First-principles data

PBEsol predicts that Sb2POBr in No. 129 (in the Sb2POCl lattice) has a mean distance to the nearest neighbour of 2.548 Å and a mean distance from the Br site to its 9 nearest neighbours of 3.151 Å.
PBE+D3(BJ) predicts that CuScAsCl in No. 160 has a mean Fermi velocity of 2.906 10⁵ m/s, a spin polarisation near the Fermi level of 19.47 % and a largest spin moment on one atom of 0.254 μB.
PBEsol gives Ta4Co6AgCu in No. 8 a volume of 12.9 Å³/atom.
PBE+SOC gives CuGeSb2S5 in No. 156 a density of states within about 0.2 eV of the Fermi level of 0.463 states/eV per atom.
PBEsol predicts that Y2AuCuSb4 in P-4m2 (+3% biaxial strain in the (001) plane) has a lattice constant a of 4.423 Å, a lattice constant c of 9.478 Å, a density of 8.286 g/cm³, a mean distance to the nearest neighbour of 2.967 Å, a shortest distance from Cu to its first shell of neighbours of 2.769 Å and a longest distance from Cu to its first shell of neighbours of 3.231 Å.
HSE06 predicts that ordered Cd0.5Zn0.5O in No. 156 (-1% equibiaxial strain in (0001)) has a theoretical smallest direct gap of 0.889 eV.
PBEsol predicts that ordered CsPbCl1.5Br1.5 in No. 115 (at p = 1 GPa) has a volume of 36.6 Å³/atom.
PBEsol predicts that FeCoB2 in No. 26 (-3.6% equibiaxial strain in (001)) has a net magnetic moment of 0.29 μB/atom.
HSE06 gives RbBr2I in No. 123 a theoretical smallest direct gap of 1.692 eV.
GLLB-SC predicts that In2GaP3 in No. 156 (+1% equibiaxial strain in (0001)) has a mean electron effective mass of 0.11 m_e.
PBE gives ordered PbHf0.5Ti0.5O3 in No. 123 a theoretical smallest direct gap of 1.661 eV.
PBEsol predicts that ordered Ga0.5Al0.5N in No. 156 has a mean electron effective mass of 0.25 m_e.
PBE gives ordered Ca0.5Sr0.5ZrO3 in No. 38 a volume of 14.4 Å³/atom.
HSE06@PBE predicts that ordered In0.75Ga0.25Te in No. 156 (-1% equibiaxial strain in (0001)) has a theoretical band gap of 0.95 eV.
GLLB-SC predicts that 1:2 ordered perovskite Ba3MgNb2O9 (at p = 2.5 GPa) has a hole mass (harmonic mean over directions) of 1.499 m_e.
PBE predicts that ordered Ga0.5Al0.5Bi in No. 115 (under uniaxial strain of -2% in the [001] direction) has an energy relative to the unstrained cell of 1.513 meV/atom and a uniaxial stress, positive in tension of -0.717 GPa.
PET-MAD-S 1.6+D3(BJ) (machine-learned potential) predicts that ordered Hg0.5Cd0.5Se0.5Te0.5 in No. 160 has a volume of 31.7 Å³/atom.
PBE gives hexagonal CsMgCl3 (+1% equibiaxial strain in (0001)) a lattice constant a of 7.521 Å, a lattice constant c of 6.250 Å, a density of 2.859 g/cm³, a mean distance to the nearest neighbour of 2.769 Å, a shortest distance from Mg to its first shell of neighbours of 2.520 Å and a longest distance from Mg to its first shell of neighbours of 2.520 Å. When unstrained CsMgCl3 (P63/mmc) is measured, a = 7.26, c = 6.18 Å (single crystal, single-crystal X-ray diffraction). When unstrained CsMgCl3 (hexagonal, CsNiCl3 type, P63/mmc) is measured, the density is 3.09 g/cm³ (single crystal, X-ray density).
GFN1-xTB (tight binding) predicts that ordered W0.5Mo0.5S0.75Se1.25 in No. 156 (ε_biax = -3% in the (0001) plane, all other strains zero) has a mean electron effective mass of 0.78 m_e.
HSE06@PBE gives defect chalcopyrite CdAl2S4 (+1% equibiaxial strain in (110)) a theoretical smallest direct gap of 3.945 eV. Measurements on unstrained CdAl2S4 (tetragonal, I-4) find a band gap of 4.2 eV (approximate).
GW (G0W0 from PBE) predicts that RbN3 in P4/mmm has a theoretical band gap of 6.58 eV.
r²SCAN gives Ga6AlSb7 in No. 44 (at p = 3 GPa) a longest distance from Al to its first shell of neighbours of 2.632 Å and a change in volume of -4.816 %.
PBEsol gives V6O7F5 in No. 5 a net magnetic moment of 0.61 μB/atom.
PBE predicts that AlH3 in No. 167 (under uniaxial strain of -2% in the [0001] direction) has a volume of 8.5 Å³/atom. Experiment gives unstrained AlH3 (Pnnm) a volume of 9.52 Å³/atom (293 K, diffraction).
PBEsol gives TiWAl4 in Amm2 (+2% uniaxial strain along [001], other dimensions held) a density of states within about 0.2 eV of the Fermi level of 0.622 states/eV per atom, an energy relative to the unstrained cell of 3.952 meV/atom and a uniaxial stress, positive in tension of 4.132 GPa.
LDA gives CsPbBr2Cl in No. 123 (-1% equibiaxial strain in (110)) a lowest optical phonon at the zone centre (negative if imaginary) of -54.60 cm⁻¹.
r²SCAN+rVV10 predicts that RhCu in No. 65 has a density of states within about 0.2 eV of the Fermi level of 1.207 states/eV per atom and a mean Fermi velocity of 3.640 10⁵ m/s.
PBEsol predicts that fcc Pd (ε_biax = +2% in the (001) plane, all other strains zero) has a mean distance to the nearest neighbour of 2.768 Å, a shortest distance from Pd to its first shell of neighbours of 2.768 Å and a longest distance from Pd to its first shell of neighbours of 2.795 Å.
PET-OMAD-S (machine-learned potential) predicts that Ti5MoIr6 in No. 6 (-1.5% equibiaxial strain in (010)) has a volume of 14.4 Å³/atom.
AM05 gives Ni3Cu in No. 47 a density of states within about 0.2 eV of the Fermi level of 1.438 states/eV per atom, a mean Fermi velocity of 1.939 10⁵ m/s, a spin polarisation near the Fermi level of -71.52 % and a largest spin moment on one atom of 0.523 μB.
PBEsol predicts that In6TeO12 in No. 148 has a theoretical band gap of 1.16 eV.
PBE predicts that ordered Sc0.25Al0.25In0.5N in No. 10 (ε_biax = +2% in the (001) plane, all other strains zero) (remark: doubtful) has a mean electronic relative permittivity of 9.480.